Simulation summary

Task: estimate the DFT (PBEsol) result for InAu2RhLa4 [R-3m, No. 166].
Answer: V/N 26 Å³/atom

Q: What does DFT (r2SCAN) give for WNb11 [Immm, No. 71] (+1.5% uniaxial strain along [010])?
A: The V/N is 18 Å³/atom.

Q: What does HSEsol give for Sr4Sb2S [I4/mmm, No. 139]?
A: The V/N is 36 Å³/atom.

Q: What does r2SCAN+SOC give for Si5Ge6C [Pm, No. 6]?
A: The V/N is 20 Å³/atom.

Q: What does hybrid DFT (HSE06) give for Au2V [Cmcm, No. 63] (remark: doubtful)?
A: The V/N is 17 Å³/atom.
Measurements on it find a volume of 15.93 Å³/atom (diffraction).

Q: What does MACE-MPA-0+D3(BJ) (machine-learned potential) give for TaLiO3 [Pnma, No. 62]?
A: The V/N is 10 Å³/atom.
As measured, TaLiO3 (R3c) has a volume of 10.56 Å³/atom (diffraction).

Task: estimate the DFT (r2SCAN) result for PbNaSeF [P4/nmm, No. 129].
Answer: V/N 22 Å³/atom

Task: estimate the PET-OMat-S+D3(BJ) (machine-learned potential) result for VGaO4 [Cmcm, No. 63].
Answer: V/N 12 Å³/atom

Q: What does r2SCAN+rVV10 give for C6H4N2Se [P2_1/c, No. 14]?
A: The V/N is 12 Å³/atom.
When C6H4N2Se (P21/c) is measured, the volume is 12.63 Å³/atom (291 K, diffraction).

Q: What does DFT (PBEsol) give for CuBGe4N4 [P-43m, No. 215] (remark: doubtful: two programs disagree under PBEsol)?
A: The V/N is 27 Å³/atom.

Task: estimate the DFT (PBEsol) result for Al4Ni2IrRu [Pmm2, No. 25] (+2.25% biaxial strain in the (001) plane).
Answer: V/N 13 Å³/atom

Q: What does MACE-MPA-0 (machine-learned potential) give for IrPb2 [C2/m]?
A: The V/N is 24 Å³/atom.

Task: estimate the hybrid DFT (HSE06) result for Hg2CdMgS4 [P3m1, No. 156].
Answer: V/N 25 Å³/atom

Task: estimate the DFT (PBEsol) result for Ga2Co2Yb [I4/mmm, No. 139] (-3% biaxial strain in the (001) plane).
Answer: V/N 15 Å³/atom

Q: What does MACE-MPA-0 (machine-learned potential) give for In3CuAuCo [P-3m1, No. 164]?
A: The V/N is 20 Å³/atom.

Task: estimate the revM06 result for ZnCdSn2Se4 [I-42m, No. 121].
Answer: V/N 32 Å³/atom

Task: estimate the vdW-DF2 result for NiPdSi2 [P2_1/m, No. 11] (at 6 GPa).
Answer: V/N 14 Å³/atom

Task: estimate the DFT (PBEsol) result for Lu2S2Te [Immm].
Answer: V/N 27 Å³/atom

Q: What does DFT (r2SCAN) give for SnPb2O4 [I4/mmm, No. 139] (at 12 GPa)?
A: The V/N is 14 Å³/atom.

Q: What does DFT (r2SCAN) give for YSc3N2 [P6_3/mmc, No. 194]?
A: The V/N is 17 Å³/atom.

Task: estimate the DFT (PBEsol) result for W7Ta [C2/m, No. 12].
Answer: V/N 16 Å³/atom

Task: estimate the PET-OMat-S (machine-learned potential) result for Pd6Sc3Lu2Y [Immm, No. 71] (-0.5% uniaxial strain along [001]).
Answer: V/N 20 Å³/atom

Q: What does revTPSS give for Na3TeF [Pm-3m, No. 221] (+1% biaxial strain in the (001) plane)?
A: The V/N is 21 Å³/atom.

Task: estimate the DFT (LDA) result for LiO [P6_3/mmc, No. 194] (started as wurtzite).
Answer: V/N 9 Å³/atom

Task: estimate the DFT (r2SCAN) result for CoSbTe [Pmn2_1, No. 31].
Answer: V/N 21 Å³/atom

Q: What does DFT (r2SCAN) give for Mg6Hg2S7Se [P3m1, No. 156]?
A: The V/N is 24 Å³/atom.

Q: What does hybrid DFT (HSE06) give for SbInF6 [R-3, No. 148] (remark: doubtful: it relaxed to a cell whose proportions differ from the given one's by over 8%)?
A: The V/N is 19 Å³/atom.

Q: What does DFT (r2SCAN) give for RhCo2Ru2Al5 [P4/mmm]?
A: The V/N is 13 Å³/atom.

Q: What does DFT (r2SCAN) give for Ni4Pt4CoFe [P4mm, No. 99]?
A: The V/N is 13 Å³/atom.

Q: What does HSE06+D3 give for SnIn2MgO6 [P-3m1, No. 164]?
A: The V/N is 13 Å³/atom.

Q: What does DFT (LDA) give for SnHg3SeTe3 [R3m, No. 160]?
A: The V/N is 26 Å³/atom.

Task: estimate the DFT (PBEsol) result for PbGe14Si [P3m1, No. 156] (at 2 GPa).
Answer: V/N 23 Å³/atom